Simulation summary

Formula & Symmetry & System & Functional & Remark & Result & experiment \\
\hline
NiCoHfSi$_2$ & C2/m, no. 12 & - & PBEsol & - & density of states within about 0.4 eV of the Fermi level 0.620 states/eV per atom & - \\
GaAlSc$_2$O$_6$ & Cm, no. 8 & - & PBE & - & density 4.143 g/cm³; mean distance to the nearest neighbour 1.942 Å; lattice constant a 11.96 Å; lattice constant b 3.089 Å; lattice constant c 6.408 Å; β of the conventional cell 106.8 ° & - \\
LiNa$_5$F$_6$ & P$\bar{3}$m1, no. 164 & neutral fluorine vacancy defect (VF) (site 2 of 3), supercell size: 36 atoms & vdW-DF-cx & - & calculated widest gap near the Fermi level 4.464 eV; calculated gap between filled and empty levels 0.295 eV & - \\
W3Mo5N8 & P-6m2 & P substituting for N (site 4 of 4), 4.17% P & LAK & - & density of states within about 0.4 eV of the Fermi level 0.377 states/eV per atom & - \\
NiSi & - & (100) film, about 8 Å thick & PBEsol & - & work function 4.90 eV & - \\
boron nitride & - & germanium substituting for boron (GeB) in a sheet, on 1 of 16 sublattice sites & PBEsol & doubtful & electron affinity 4.24 eV & - \\
Mg$_4$GeSiO$_8$ & P3m1, no. 156 & neutral antisite germanium on the magnesium sublattice (GeMg) (site 1 of 2), 28-site supercell, all Δμ = 0 relative to the elemental phases & PBE & - & formation energy 5.10 eV & - \\
Y2TaNbO8 & P1 & - & PBE0@PBE & - & calculated band gap 5.54 eV & - \\
Zn$_3$CdMg$_2$Se$_6$ & P3m1, no. 156 & neutral zinc vacancy defect (VZn) (site 1 of 3), supercell size: 36 atoms & PBEsol & - & mean outward shift of the defect site's first shell of neighbours -0.071 Å; largest shift of a host atom 0.283 Å & - \\
WTaS$_2$Se$_2$ & P$\bar{6}$m2, no. 187 & - & LDA & - & volume 18.9 Å³/atom & - \\
tetragonal zirconium(IV) oxide(100) surface & - & 5.4 Å thick film & HSE06@PBE & - & ionization potential 5.93 eV & - \\
TiHfN(010) surface & Cmmm, no. 65 & 14.9 Å thick film & AM05 & - & density of states within about 0.2 eV of the Fermi level 0.758 states/eV per atom & - \\
barium metatitanate & Pm, no. 6 & neutral oxygen vacancy defect (VO) (next to 2 Ti), 30-site supercell, all Δμ = 0 relative to the elemental phases & MACE-MPA-0 (machine-learned potential) & - & formation energy 5.12 eV & - \\
MnVO4 & Cmmm & Pt substituting for Mn, 1 in 4 & LDA & - & lattice constant a 6.273 Å; lattice constant b 6.315 Å; lattice constant c 2.817 Å; mean distance from the doped site to its 6 nearest neighbours 1.971 Å; change in volume per atom 2.632 % & - \\
Ti$_3$SiO$_8$ & Immm, no. 71 & - & rigid-ion Morse (force field) & - & energy of mixing from TiO2 and SiO2 in the P42/mnm structure 38.47 meV/atom & - \\
ordered InAs$_{0.75}$P$_{0.25}$ & P$\bar{4}$2m, no. 111 & sulfur substituting for arsenic (SAs) (site 1 of 2), doped with 8.33% sulfur and biaxially strained by +1.6% in the (001) plane & PBE & - & lattice constant a 6.231 Å; lattice constant c 6.004 Å; mean distance from the doped site to its 4 nearest neighbours 2.704 Å; change in volume per atom 0.212 % & - \\
ScTaRuFe & P4mm & (110) surface, 8.7 Å film & PBEsol & - & surface energy 2.49 J/m2 & - \\
TiO & - & (10-11) film, about 7 Å thick & PBEsol & - & work function 3.54 eV & - \\
Sb$_2$SeTe$_2$ & R3m, no. 160 & 2D slab, 1 monolayer & HSE06 & doubtful & electron affinity 4.05 eV & - \\
ordered Sn$_{0.75}$Ge$_{0.25}$O$_2$ & Immm, no. 71 & neutral antisite germanium on the tin sublattice (GeSn) (site 2 of 2), 24-site supercell, all Δμ = 0 relative to the elemental phases & PBE+D3 & doubtful: it includes the strain energy of another functional's geometry & formation energy 0.30 eV & - \\
ordered Zr$_{0.25}$Ti$_{0.75}$O$_2$ & I$\bar{4}$2m, no. 121 & - & PBEsol & - & calculated band gap 2.49 eV & - \\
InGaCu$_2$O$_4$(11$\bar{2}$0) surface & P$\bar{3}$m1, no. 164 & 6.3 Å thick film & PBEsol & - & calculated band gap 0.54 eV & - \\
AlGa3O6 & Cm & - & AM05 & - & energy of mixing from Ga2O3 and Al2O3 in the C2/m structure -7.536 meV/atom & - \\
body-centered cubic gold(111) surface & - & 12.4 Å thick film & PBE & - & mean distance to the nearest neighbour 2.770 Å; distance between the film's outermost nuclei 10.96 Å; shortest distance between two atoms 2.725 Å & - \\
tetragonal plumbous oxide & - & aluminum substituting for lead (AlPb), on 1 of 16 sublattice sites & rev-vdW-DF2 & - & calculated widest gap near the Fermi level 1.563 eV; calculated gap between filled and empty levels 0.000 eV & PbO (P4/nmm): band gap 1.94 eV (an indirect gap, at 300 K, by optical absorption, on a single crystal) \\
NbMoWS6 & P1 & - & GFN1-xTB (tight binding) & - & volume 16.7 Å³/atom & - \\
hcp Zn & P63/mmc & - & SevenNet-0 (machine-learned potential) & - & volume 15.5 Å³/atom & volume 15.21 Å³/atom (diffraction) \\
VZrH$_4$ & R$\bar{3}$m, no. 166 & - & PBE & - & volume 7.9 Å³/atom & - \\
AgCa(100) surface & Cmcm, no. 63 & 4.1 Å thick film & PBE+D3(BJ) & - & surface energy 0.88 J/m2 & - \\
manganese diselenide(001) surface & Pa$\bar{3}$, no. 205 & 8.7 Å thick film & LDA & not the ground state & density of states within about 0.2 eV of the Fermi level 0.704 states/eV per atom; spin polarisation near the Fermi level -57.88 %; largest spin moment on one atom 3.239 μB & - \\
zinc tungsten oxide(001) surface & P2/c, no. 13 & 5.0 Å thick film & PBE & - & surface energy 0.44 J/m2 & - \\
TaZr$_3$C$_4$ & R$\bar{3}$m, no. 166 & neutral zirconium vacancy defect (VZr) (site 1 of 2), 32-site supercell, all Δμ = 0 relative to the elemental phases & PBE & - & formation energy 7.79 eV & - \\